HSE06@PBE gives Al$_2$GaInO$_6$ (space group #146) (at a pressure of 6 GPa) a calculated band gap E<sub>g</sub> of 5.14 eV. GGA-PBEsol gives cubic TiZrSr<sub>2</sub>O<sub>6</sub> (space group Fm-3m) (remark: without LO-TO splitting) a maximum zone-center phonon frequency (no LO-TO splitting) of 844 1/cm. optB88-vdW gives hexagonal NbWS<sub>2</sub>Se<sub>2</sub> (space group P-6m2) a formation energy of -0.90 eV/atom. HSE06 gives paraelectric LN (space group R-3c) a calculated minimum direct band gap of 4.075 eV. Measurements on LiNbO3 (R3c) find a smallest direct gap of 3.8 eV (single crystal, optical absorption). PET-OMat-S (machine-learned potential) predicts that tetragonal Cu<sub>2</sub>OSe (space group P-4m2) (-1.6% (001) biaxial strain) has a V/N of 15.1 Å^3/atom. GGA-PBEsol gives LiMgAlF6 (space group P312) a mass density of 3.228 g/cc, an avg. NN distance r<sub>NN</sub> of 1.858 Å, a lattice parameter along the a axis of 4.826 Å, a c lattice constant of 4.392 Å and a Mg-site bond length averaged over the 6 nearest neighbours of 2.020 Å. revPBE predicts that CuZr (space group Pm-3m) has an average DOS within approximately ±0.2 eV of the Fermi level of 1.399 states/eV per atom and a ⟨v<sub>F</sub>⟩ of 2.946 10⁵ m/s. LDA gives tetragonal BiIn<sub>2</sub>F (space group P4/nmm) (-0.8% (001) biaxial strain) a V/N of 24.3 Å^3/atom. GGA-PBE gives zinc-blende gallium(III) nitride (space group F-43m) (P = 2 GPa) a mean electronic dielectric constant ε<sub>∞</sub> of 5.854. In experiments on GaN (zinc blende, F-43m) at ambient pressure, the electronic permittivity is 5.35 (single crystal, 300 K). GGA-PBEsol gives rhombohedral cesium germanium tribromide a V/N of 33.0 Å^3/atom. MACE-MPA-0+D3(BJ) (machine-learned potential) predicts that InGaAl2Sb4 (space group P-42m) has a compression modulus of 54 GPa. GGA-PBEsol predicts that trigonal MoTaS<sub>3</sub>Se (space group P3m1) (under biaxial strain of +1.6% in the (0001) plane, other dimensions fixed) has an average DOS within approximately ±0.2 eV of the Fermi level of 0.421 states/eV per atom. MACE-MPA-0 (machine-learned potential) predicts that cubic Ni<sub>7</sub>Cu (space group Fm-3m) has a V/N of 11.0 Å^3/atom. PET-OMat-S (machine-learned potential) predicts that half-Heusler YPdBi (space group F-43m) has a frequency of the lowest Γ-point optical mode (negative values denote imaginary frequencies) of 120.5 1/cm. GGA-PBEsol predicts that cubic niobium-germanium (Nb<sub>3</sub>Ge) (space group Pm-3m) has an average DOS within approximately ±0.2 eV of the Fermi level of 0.894 states/eV per atom. GGA-PBE predicts that cubic CdAuLu<sub>6</sub> (space group Pm-3) has a lattice parameter along the a axis of 5.914 Å, a mass density of 10.91 g/cc, an avg. NN distance r<sub>NN</sub> of 3.028 Å, a shortest Lu–X distance (X in the first shell) of 2.935 Å and a distance from Lu to its farthest first-shell neighbor of 3.621 Å. GGA-PBE gives rhombohedral NbZrC<sub>2</sub> (space group R-3m) (uniaxial strain ∥ [0001]: +1.5%) a mean transverse normal strain of -0.345 %. r²SCAN gives orthorhombic Ti<sub>2</sub>ZrHfO<sub>8</sub> (space group Pmmm) (+2% (001) biaxial strain) a directionally averaged hole effective mass (harmonic mean) of 2.247 m0, a strain energy of 16.16 meV/atom and a half-trace of the in-plane stress tensor (compression negative) of 10.69 GPa. r²SCAN predicts that orthorhombic SnGaAg<sub>2</sub>Cu<sub>4</sub> (space group Amm2) (-1% (010) biaxial strain) has a V/N of 14.8 Å^3/atom. GGA-PBEsol gives orthorhombic Sn<sub>2</sub>Cu<sub>3</sub>Ag<sub>3</sub> (space group Pmm2) (under biaxial strain of +2% in the (001) plane, other dimensions fixed) (remark: doubtful) a strain energy of 8.605 meV/atom. GGA-PBE predicts that 15R-zinc sulphide (space group R3m) has a calculated band gap E<sub>g</sub> of 2.22 eV. Measurements on ZnS (phase not stated) find a band gap of 3.54 eV (298 K). TPSS gives Bi2FeAlO6 (space group Fm-3m) a calculated band gap E<sub>g</sub> of 0.00 eV. GGA-PBEsol predicts that hexagonal Cd<sub>5</sub>Pd<sub>5</sub>Sr<sub>2</sub> (space group P-6m2) (-1.2% (0001) biaxial strain) has an average DOS within approximately ±0.4 eV of the Fermi level of 0.413 states/eV per atom, a strain energy of 2.699 meV/atom and a half-trace of the in-plane stress tensor (compression negative) of -1.845 GPa. MACE-MPA-0 (machine-learned potential) gives rhombohedral BiNa<sub>2</sub>SbO<sub>6</sub> (space group R3) a frequency of the lowest Γ-point optical mode (negative values denote imaginary frequencies) of 99.09 1/cm. r²SCAN gives trigonal PdK<sub>2</sub>C<sub>2</sub> (space group P-3m1) (under biaxial strain of -2.25% in the (10-10) plane, other dimensions fixed) (remark: doubtful) an effective mass of electrons of 0.35 m0. MACE-MPA-0 (machine-learned potential) gives orthorhombic barium indate (Ba<sub>2</sub>In<sub>2</sub>O<sub>5</sub>) (space group Pmm2) a formation energy of -2.13 eV/atom. rigid-ion Morse (force field) gives orthorhombic Sn<sub>2</sub>CaSrO<sub>6</sub> (space group Pmma) (Pmma ordering, 33% unlike pairs) an energy relative to the Imm2 ordering of 1.220 meV/atom. HSE06@PBE predicts that rhombohedral KSbS<sub>2</sub> (space group R-3m) has a calculated band gap E<sub>g</sub> of 1.55 eV. Experiment gives KSbS2 (C2/c) a band gap of 1.67 eV (polycrystal, 300 K, database entry flagged as not calculated). r²SCAN gives tetragonal WSi2 (space group I4/mmm) a V/N of 13.4 Å^3/atom. In experiments on it, the volume is 13.48 Å³/atom (diffraction). HSE06 predicts that GeSiS4 (space group I-4) (+3.6% uniaxial strain along [110], other dimensions held) has a calculated minimum direct band gap of 3.662 eV. GGA-PBE predicts that orthorhombic AuNi<sub>4</sub>Co<sub>2</sub>Fe (space group Pmm2) (+1% (100) biaxial strain) has an average DOS within approximately ±0.2 eV of the Fermi level of 1.005 states/eV per atom, a spin polarisation in the vicinity of the Fermi level of -68.29 % and a largest local magnetic moment (spin contribution) of 2.691 μ_B. GGA-PBEsol predicts that trigonal VNb<sub>2</sub>N<sub>3</sub> (space group P-3m1) has a lattice parameter along the a axis of 3.026 Å, a c lattice constant of 7.441 Å, a mass density of 7.846 g/cc, an avg. NN distance r<sub>NN</sub> of 2.126 Å, a shortest V–X distance (X in the first shell) of 2.075 Å and a distance from V to its farthest first-shell neighbor of 2.075 Å.